TaS₂ (tantalum disulfide) (R3̄m, rhombohedral) by optB88-vdW → mean atomic volume 20 Å³/atom [expt.: TaS2 (Fmm2): volume 35.06 Å³/atom (diffraction)]
B19 TiPt, (100)-plane biaxial strain: -2% by DFT-PBEsol → mean atomic volume 15 Å³/atom [expt.: unstrained TiPt (Pm-3m): volume 16.26 Å³/atom (diffraction)]
Rb₂SrCdSb₂ (P4̄m2, tetragonal) by PET-OMAD-S (machine-learned potential) → mean atomic volume 37 Å³/atom
Fe₃GaGe₂ (P6/mmm, hexagonal) by DFT-PBEsol → mean atomic volume 14 Å³/atom
Y₅La₃Sb₈ (R3̄m, rhombohedral) by DFT-r2SCAN → mean atomic volume 32 Å³/atom
YCrRh6 (P4/mmm) by MACE-MPA-0 (machine-learned potential) → mean atomic volume 15 Å³/atom
NpSi₃ (P4/mmm, tetragonal), (001)-plane biaxial strain: +2.4% by DFT-PBEsol → mean atomic volume 16 Å³/atom
GeCl₂Br₂ (C2/c, monoclinic), under an applied pressure of 4.5 GPa by rev-vdW-DF2 → mean atomic volume 24 Å³/atom
Pb₂HgS₂Cl₂ (C2/m, monoclinic), (001)-plane biaxial strain: +1% by DFT-r2SCAN → mean atomic volume 30 Å³/atom
Hg₂PbBi₅ (Cm, monoclinic), (010)-plane biaxial strain: +2.4% by PET-OMAD-S (machine-learned potential) → mean atomic volume 29 Å³/atom
MgY2Ni9 (R3m), -1.5% biaxial strain in the (10-10) plane by DFT-r2SCAN (remark: doubtful) → mean atomic volume 13 Å³/atom
Ir7Sn (Fm-3m) by DFT-PBEsol → mean atomic volume 15 Å³/atom
Nb₈Mn (I4/mmm, tetragonal) by PET-OMat-S (machine-learned potential) → mean atomic volume 17 Å³/atom
Sn₂TeSe (P6̄m2, hexagonal) by DFT-r2SCAN → mean atomic volume 30 Å³/atom
Ga₂BPAs₂ (Imm2, orthorhombic), (001)-plane biaxial strain: +1% by r2SCAN+D3(BJ) → mean atomic volume 19 Å³/atom
NbReS₃Se (P3m1, trigonal) by r2SCAN+rVV10 → mean atomic volume 19 Å³/atom